DFT results

ZrRuAu2 (P4/mmm) / r2SCAN+SOC / calculated band gap: 0.0 eV
V2Cu (Fmmm), in the V2Pd lattice / r2SCAN+SOC / calculated band gap: 0.0 eV
TiSnS4 (I-4), in the HfSnS4 lattice / r2SCAN+rVV10 / calculated band gap: 1.3 eV
CaYAsS (R3m) / LC-ωPBE / calculated band gap: 5.2 eV
In2GaAlP4 (I-4) / revPBE0 / calculated band gap: 3.0 eV; vs experiment: Al0.25Ga0.25In0.5P (alloy, F-43m): band gap = 2.25 eV (disordered alloy, at direct-indirect crossover composition)
Ti3MoNi2 (P4/mmm) / r2SCAN+rVV10 / calculated band gap: 0.0 eV
IrSnTe4 (C2/m) / HSE06 / calculated band gap: 0.0 eV
zinc metagermanate (Amm2), uniaxial strain ∥ [010]: +1.6% / r2SCANh / calculated band gap: 3.0 eV
ordered PbSnSe0.5Te1.5 (R3m), -0.5% (0001) biaxial strain / PBEsol (remark: doubtful: the gap is so narrow that the bands may be crossed or inverted) / calculated band gap: 0.1 eV
ordered Ba0.25Sr0.5Ca0.25S (Cmmm) / RS-DDH / calculated band gap: 3.8 eV
TaTiMo2P4 (Pmm2) / LDA / calculated band gap: 0.0 eV
GdVO4 (P4/nbm), -3% uniaxial strain along [110], other dimensions held / r2SCAN / calculated band gap: 2.5 eV
Ga4SnBi2Se (I-42m), in the Ga4SnSb2Se lattice / LDA / calculated band gap: 0.0 eV
wurtzite InAs (P63mc), -3% biaxial strain in the (0001) plane / r2SCAN+D4 / calculated band gap: 0.2 eV; vs experiment: InAs (wurtzite, P63mc): band gap = 0.44 eV (nanostructure, 300 K, polarized photocurrent spectroscopy)
Ca3PCl3 (Cmmm) / PBEsol / calculated band gap: 1.7 eV
MgLaSc2Pt2 (C2/m) / HSE12s / calculated band gap: 0.0 eV
Ag3HF2 (P-3m1) / LAK / calculated band gap: 0.0 eV
Ba2LaRuO6 (R-3), uniaxial strain ∥ [0001]: -1% / HSE06 (remark: not the ground state) / calculated band gap: 2.2 eV
Cs3RbNa2Sb2 (P3m1) / B3PW91 / calculated band gap: 1.3 eV
Ba2CaF6 (Immm) / r2SCAN50 / calculated band gap: 12.3 eV
ordered Ga0.5Al0.5P0.25As0.75 (Amm2), in the Ga2Al2PSb3 lattice / evGW0@r2SCAN / calculated band gap: 0.9 eV
In4NAs3 (R3m), (0001) plane strained biaxially by -2.4%, remaining dimensions unchanged / r2SCAN / calculated band gap: 0.0 eV
Sn4SSe3 (Pmmm), on the lattice of Pb4SSe3 / r2SCAN / calculated band gap: 0.0 eV; vs experiment: unstrained Sn4SSe3 (alloy, Pnma): band gap = 0.99 eV (77 K)
ordered PbSi0.25Ge0.75 (P3m1), -0.75% (10-10) biaxial strain / HSE06 / calculated band gap: 0.0 eV